First-principles data

hexagonal CdS, at 2 GPa; PET-OMat-S (machine-learned potential); average volume per atom: 25.3 A^3/atom; vs measured: CdS (P63mc) at ambient pressure: volume = 25.12 Å³/atom (diffraction)
AlGa$_{2}$BN$_{4}$ in P$\bar{4}$2m, #111, under biaxial strain of +1.5% in the (001) plane; r2SCAN+D4; theoretical min. direct gap: 3.309 eV
rock-salt ZrC in Fm$\bar{3}$m, #225, at 3 GPa; r2SCAN; theoretical band gap: 0.00 eV
anatase TiO$_{2}$ in I4$_{1}$/amd, #141; LAK; theoretical band gap: 2.72 eV; vs measured: band gap = 3.2 eV (anatase)
antifluorite Rb2S in Fm-3m, +0.8% biaxial strain in the (001) plane; PBE+D3(BJ); energy difference ΔE with respect to the unstrained lattice: 0.458 meV atom⁻¹; half-trace of the in-plane stress tensor (compression negative): 0.271 GPa
SnAgPd$_{2}$ in P$\bar{6}$m2, #187; r2SCAN; ρ$_{calc}$: 9.360 g/cm3; mean distance to the closest neighbouring atom: 2.699 Å; unit-cell parameter a: 4.003 Å; c-axis length: 5.617 Å; average of the 8 shortest interatomic distances from the Pd site: 2.730 Å
GaBP$_{2}$ in P$\bar{4}$m2, #115; PET-OMAD-S (machine-learned potential); lowest zone-center optical phonon frequency (negative if imaginary): 82.19 1/cm; isotropic average of the lattice thermal conductivity tensor at 300 K: 43.94 W/(m·K); κ$_{L}$ perpendicular to c at 300 K: 51.28 W/(m·K); lattice thermal conductivity in the c direction at 300 K: 29.23 W/(m·K); directionally averaged lattice thermal conductivity at 300 K without isotope scattering: 46.44 W/(m·K)
CuPd in Pm-3m, on the lattice of BePd; r2SCAN; dimensionless electron–phonon coupling λ$_{el}$-ph: 0.088; electron mean free path at 300 K: 41.21 nm
NbVC in P3m1; PBEsol (remark: without LO-TO splitting); top zone-centre optical mode: 654 1/cm
alpha-GaN, -3% [0001] uniaxial strain, lateral dimensions fixed; PBE; energy difference ΔE with respect to the unstrained lattice: 13.04 meV atom⁻¹; tension-positive uniaxial stress: -11.55 GPa
wurtzite BP in P63mc; r2SCAN; average volume per atom: 11.6 A^3/atom; vs measured: BP (F-43m): volume = 11.68 Å³/atom (diffraction)
InSe in Fm$\bar{3}$m, #225, at the lattice parameters of InTe; PBEsol (remark: without LO-TO splitting); top zone-centre optical mode: 25 1/cm; vs measured: unstrained InSe (gamma (layered), R3m): highest zone-centre phonon = 227 cm⁻¹ (Raman)
chalcopyrite-type SnZnSb$_{2}$; PBE; average volume per atom: 32.4 A^3/atom
AlNaSi in P4/nmm, #129; r2SCAN; formation energy per atom: -0.15 eV atom⁻¹
zinc-blende BAs, at 2.5 GPa; PBE; CBM effective mass: 0.30 m₀
CuAu-type GaInAs$_{2}$; PBEsol; average volume per atom: 25.4 A^3/atom